Simulation summary

r2SCAN meta-GGA gives BaPt<sub>3</sub>Cu<sub>2</sub> [P6/mmm] a density of states within about 0.2 eV of the Fermi level of 0.455 states/eV per atom. DFT (PBEsol) gives KErTe<sub>2</sub> [R-3m] a net moment of 0.7 μB per atom. vdW-DF2 predicts that spinel Ni<sub>2</sub>GeO<sub>4</sub> has a calculated band gap of 0.9 eV. r²SCAN+D3(BJ) predicts that WSTe [R3m] (+2% biaxial strain in the (0001) plane, other dimensions held) has a lowest optical phonon at the zone centre (negative if imaginary) of 19.48 cm⁻¹. In the lab, BaBiO3 (monoclinic distorted perovskite, C2/m) shows a highest zone-centre phonon of 570 cm⁻¹ (Raman scattering). PET-OMAD-S (machine-learned potential) predicts that rhombohedral BaBiO<sub>3</sub> [R-3] (remark: doubtful: the cell's symmetry or starting geometry may have kept it from a lower structure; without LO-TO splitting) has a top optical phonon of 481 cm⁻¹. r²SCAN+SOC predicts that YMoN3 [Pmc21] has an energy of formation of -1.1 eV per atom. HSE06 hybrid DFT predicts that TiCr<sub>2</sub>CN<sub>2</sub> [P3m1] (remark: doubtful) has a volume of 9 Å³ per atom. vdW-DF3-opt2 predicts that ordered Ba<sub>0.8</sub>Ca<sub>0.2</sub>O [I4/m] has a calculated band gap of 2.1 eV. CAM-B3LYP gives Be4IrIn [F-43m] (on the lattice of Be4IrAl) a calculated band gap of 2.8 eV. DFT-LDA gives WTaS<sub>3</sub>Se [P3m1] a volume of 18 Å³ per atom. DFT (PBEsol) predicts that Co<sub>9</sub>Cu<sub>2</sub>Pd [Immm] has a calculated band gap of 0.0 eV. DFT-LDA predicts that ZrAuZn<sub>2</sub> [P4/mmm] has a lowest optical phonon at the zone centre (negative if imaginary) of 87.88 cm⁻¹. DFT (PBEsol) predicts that CsSrCO3F [P-6m2] has a shear modulus (Hill average) of 21.41 GPa, a Young's modulus (Hill average) of 55.89 GPa, an elastic constant C11 of 82.18 GPa, an elastic constant C12 of 31.73 GPa and an elastic constant C13 of 28.54 GPa. DFT (PBEsol) predicts that Cd3HgSTe3 [P3m1] (-1.5% uniaxial strain along [11-20]) has a lowest optical phonon at the zone centre (negative if imaginary) of 19.46 cm⁻¹. EAM (force field) predicts that TaMo<sub>6</sub> [R-3m] (+2% biaxial strain in the (0001) plane) (remark: without LO-TO splitting) has a top optical phonon of 254 cm⁻¹. r2SCAN meta-GGA gives Zr<sub>4</sub>PtGa [I422] a volume of 20 Å³ per atom.